1. Cs2RbScF6(110) (Fm-3m, cubic), film 6.6 angstroms in thickness: PBEsol E_vac − E_VBM 6.90 eV
2. CdZnSe2(11-20) (R3m, rhombohedral), film 10.3 angstroms in thickness: SOGGA E_vac − E_VBM 5.60 eV
3. RbLiBr2(001) (Immm, orthorhombic), film 7.7 angstroms in thickness: HSE12s E_vac − E_VBM 7.04 eV
4. MgZnSSe(11-20) (R3m, rhombohedral), film 4.0 angstroms in thickness: r2SCAN E_vac − E_VBM 6.51 eV
5. MnBiO4(110) (I41/amd, tetragonal), film 5.1 angstroms in thickness: r2SCAN E_vac − E_VBM 5.80 eV
6. YSiTe3, neutral Si antisite on the Te site in a sheet, 40-site supercell: HISS E_vac − E_VBM 6.36 eV
7. ZnO2 (Pa-3), (110) surface, 6.9 Å film: PBEsol E_vac − E_VBM 5.63 eV
8. WMo2SSe5 (Cm, monoclinic), free-standing 2D crystal, 2-layer: rev-vdW-DF2 (remark: doubtful) E_vac − E_VBM 5.54 eV
9. RbKC2(010) (Pnma, orthorhombic), film 5.7 angstroms in thickness: PBEsol E_vac − E_VBM 3.30 eV
10. Bi3InSe6 (Cmc21), (100) surface, 11.5 Å film: PBEsol E_vac − E_VBM 5.03 eV
11. NaO2Br (P21/c), (010) surface, 5.7 Å film: r2SCAN E_vac − E_VBM 4.80 eV
12. BaSn2Te3(010) (P-1, triclinic), film 14.0 angstroms in thickness: PBEsol E_vac − E_VBM 5.31 eV
13. dicopper tin trisulfide (Cu2SnS3) (Fdd2, orthorhombic), (010) face, film 5.7 angstroms in thickness: r2SCAN+SOC E_vac − E_VBM 5.04 eV [experiment: Cu2SnS3 (Cc): ionisation energy = 5.18 eV (powder, photoemission yield spectroscopy)]
14. AgCl (P42/mnm), (100) surface, 14.1 Å film: LDA E_vac − E_VBM 6.31 eV [experiment: AgCl (Fm-3m): ionisation energy = 6 eV (photoemission threshold)]
15. cadmium(II) iodide (CdI2) (R-3m, rhombohedral), free-standing 2D crystal, 2-layer: LDA E_vac − E_VBM 6.34 eV
16. K2NaNbO4(100) (I-4, tetragonal), film 11.4 angstroms in thickness: BEEF-vdW E_vac − E_VBM 5.17 eV
17. B4P2AsSb(11-20) (R3m, rhombohedral), film 8.4 angstroms in thickness: vdW-DF2 E_vac − E_VBM 5.39 eV
18. KBr3 (R-3m), (10-10) surface, 10.7 Å film: HISS E_vac − E_VBM 7.30 eV
19. Na4InBr5, thin film exposing the (100) face, ~14 Å slab cut parallel to {310} of the cubic parent structure, with Li occupying the outermost Na sites: HISS E_vac − E_VBM 5.02 eV
20. Rb2CuAuCl6(100) (I4/mmm, tetragonal), film 7.0 angstroms in thickness: r2SCAN E_vac − E_VBM 6.27 eV
21. HgZn4SeTe4(010) (Cm, monoclinic), film 8.6 angstroms in thickness: HISS E_vac − E_VBM 6.04 eV
22. Cs2GeCl5Br(100) (I4mm, tetragonal), film 7.3 angstroms in thickness: PBEsol E_vac − E_VBM 6.74 eV
23. MgY2F8(110) (C2/m, monoclinic), film 11.0 angstroms in thickness: HSE06 E_vac − E_VBM 9.48 eV
24. MgPb6S7(001) (C2/m, monoclinic), film 9.1 angstroms in thickness: PBEsol E_vac − E_VBM 4.63 eV